| Compound | Symmetry | Case | Method | Remark | Result | experiment |
|---|---|---|---|---|---|---|
| GeSi3 | R3m, No. 160 | - | DFT (PBEsol) | - | calculated energy band gap 0.42 eV | - |
| TiV3O8 | Cmmm, No. 65 | - | DFT (PBE) | - | volume per atom 10.1 Å³/atom | - |
| TiMoN2 | P-3m1, No. 164 | uniaxial [1-100] strain of +3% | DFT (PBE) | - | volume per atom 10.1 Å³/atom | - |
| WMo | Imma | started as Imma | DFT-LDA | - | density of states N(E) averaged over approximately EF ± 0.2 eV 0.534 states/eV per atom; average Fermi velocity 7.591 10⁵ m/s | - |
| ScGe2SbTe5 | P3m1, No. 156 | biaxial ε∥ = +2.4%, (0001) plane | rev-vdW-DF2 | - | calculated minimum vertical band gap 0.379 eV | - |
| HfV2Nb2N5 | R3m, No. 160 | - | PET-MAD-S 1.6 (machine-learned potential) | without LO-TO splitting | maximum zone-center phonon frequency (no LO-TO splitting) 612 cm⁻¹ | - |
| InGaSSe | P-6m2, No. 187 | - | r2SCAN0 | - | calculated minimum vertical band gap 2.439 eV | - |
| Ba2SrCaTi4O12 | I4/mmm, No. 139 | biaxial ε∥ = -1%, (110) plane | PET-OMAD-S (machine-learned potential) | - | volume per atom 11.9 Å³/atom | - |
| Mg2YSbO2 | I4/mmm, No. 139 | external pressure of 4 GPa | r2SCAN meta-GGA | - | lattice constant a 4.083 angstrom; cell parameter along the c axis 11.37 angstrom; D_calc 5.102 g cm⁻³; average nearest-neighbor distance 2.273 angstrom; average Y-site bond length (2 nearest neighbors) 2.323 angstrom | - |
| TaVN2 | Imm2, No. 44 | - | r2SCAN meta-GGA | - | D_calc 11.05 g cm⁻³; average nearest-neighbor distance 2.134 angstrom; lattice constant a 2.866 angstrom; lattice parameter b 5.536 angstrom; cell parameter along the c axis 4.926 angstrom; average V-site bond length (6 nearest neighbors) 2.149 angstrom | - |
| Ga3AlP4 | Cm, No. 8 | biaxial ε∥ = -2%, (010) plane | MS2 | - | me* 0.36 m₀ | - |
| NiCu2 | Fm-3m, No. 225 | - | optB86b-vdW | - | heat of formation 0.46 eV atom⁻¹ | - |
| La2O2Se | P-3m1, No. 164 | - | r2SCAN meta-GGA | - | hole conductivity effective mass (directional harmonic mean) 1.002 m₀ | - |
| Li2H2OTe | Pm, No. 6 | - | DFT-LDA | doubtful: the gap is so narrow that the bands may be crossed or inverted | calculated energy band gap 0.10 eV | - |
| Ni2SbBr | P-4m2, No. 115 | - | DFT (PBE) | - | heat of formation 0.06 eV atom⁻¹ | - |
| HfTiN | Pmn2_1, No. 31 | - | PET-OMAD-S (machine-learned potential) | - | wavenumber of the lowest-lying optical phonon at the Brillouin zone centre (negative if imaginary) 111.4 cm⁻¹ | - |
| A7 Sb | - | - | DFT (PBEsol) | - | compression modulus 45 GPa | bulk modulus = 42 GPa (298 K) |
| CsCl-type VMn | - | - | DFT (PBEsol) | - | D_calc 7.700 g cm⁻³; average nearest-neighbor distance 2.457 angstrom; lattice constant a 2.837 angstrom; average Mn-site bond length (8 nearest neighbors) 2.457 angstrom | a = 2.904 Å (powder, X-ray Debye-Scherrer) |
| Li3P | P6/mmm, No. 191 | - | DFT-LDA | - | volume per atom 19.2 Å³/atom | Li3P (P63/mmc): volume = 14.63 Å³/atom (167 K, diffraction) |
| Sc4AlN5 | R-3m, No. 166 | uniaxial [0001] strain of -1.2% | PET-MAD-S 1.6 (machine-learned potential) | - | volume per atom 10.6 Å³/atom | - |
| B4C3 | R-3m | - | PET-MAD-S 1.6 (machine-learned potential) | - | heat of formation 0.20 eV atom⁻¹ | - |
| AlBAs2 | P-6m2, No. 187 | - | PBE+D3(BJ) | - | D_calc 3.099 g cm⁻³; average nearest-neighbor distance 2.186 angstrom; lattice constant a 3.787 angstrom; cell parameter along the c axis 8.095 angstrom; average As-site bond length (3 nearest neighbors) 2.186 angstrom | - |
| Hf3Nb3CrN7 | Cm | - | SCAN | - | volume per atom 11.0 Å³/atom | - |
| PbTiN2 | P4/nmm, No. 129 | - | PET-OMAD-S (machine-learned potential) | - | volume per atom 14.0 Å³/atom | - |
| Si6C5Ge | Cm | - | revTPSS | - | density of states N(E) averaged over approximately EF ± 0.4 eV 0.088 states/eV per atom | - |
| InAl3AsP3 | Cm, No. 8 | - | DFT (PBEsol) | - | volume per atom 22.2 Å³/atom | - |
| GaAl2N2P | P2_1, No. 4 | uniaxial [100] strain of +3% | GLLB-SC | - | hole conductivity effective mass (directional harmonic mean) 0.560 m₀ | - |
| ScB7N8 | Amm2 | - | rev-vdW-DF2 | - | me* 1.33 m₀ | - |
| Sb2Te3 | R-3m, No. 166 | biaxial ε∥ = +1%, (0001) plane | optB88-vdW | - | wavenumber of the lowest-lying optical phonon at the Brillouin zone centre (negative if imaginary) 34.16 cm⁻¹ | - |
| 6R-CaGe2 | R-3m, No. 166 | - | DFT (PBE) | - | density of states at the Fermi energy 0.126 states/eV per atom | - |
| InGaO3 | R32, No. 155 | biaxial ε∥ = -1%, (0001) plane | PET-OMat-S (machine-learned potential) | - | volume per atom 11.5 Å³/atom | unstrained InGaO3 (P63/mmc): volume = 11.42 Å³/atom (diffraction) |
| TaW2N3 | P-3m1, No. 164 | external pressure of 9 GPa | DFT (PBEsol) | - | volume per atom 10.0 Å³/atom | - |